Computed values

When MoH (P42/mmc) is calculated with revTPSS, the theoretical band gap E_g is 0.00 eV.
We ran PBE+D3(BJ) on CuTlSe2 (I-42d) (+1.5% biaxial strain in the (001) plane, other dimensions held) and found that its E(ε) − E(0) is 3.997 meV atom⁻¹ and its avg. in-plane stress (+ = tension) is 1.529 GPa.
We ran r²SCAN on NiPd (P-3m1, #164) and found that its net magnetic moment μ is 0.55 μB per atom.
We ran PET-MAD-S 1.6 (machine-learned potential) on AlInO3 (P6_3/mmc, #194) (on the lattice of InGaO3) (remark: without LO-TO splitting) and found that its highest phonon wavenumber at q = 0 (without LO–TO splitting) is 755 cm-1.
When LaNbO4 (I41/a) is calculated with GGA-PBE, the theoretical band gap E_g is 4.15 eV. When LaNbO4 (C2/c) is measured, the optical gap is 4.35 eV (from a fit that allows for excitons, at an unstated temperature, by diffuse reflectance, on a powder).
When GeSi3O8 (Cmmm, #65) is calculated with HSE06@PBE, the theoretical band gap E_g is 5.55 eV.
We ran DFT-LDA on Pb2MgS2Se (P3m1, #156) and found that its electron band mass is 0.49 mₑ.
When h-boron nitride (+0.8% uniaxial strain along [11-20]) is calculated with rev-vdW-DF2 (remark: without LO-TO splitting), the highest phonon wavenumber at q = 0 (without LO–TO splitting) is 1335 cm-1. Experiment gives unstrained BN (hexagonal, AA' stacking, P63/mmc) a highest zone-centre phonon of 1366 cm⁻¹ (Raman spectroscopy).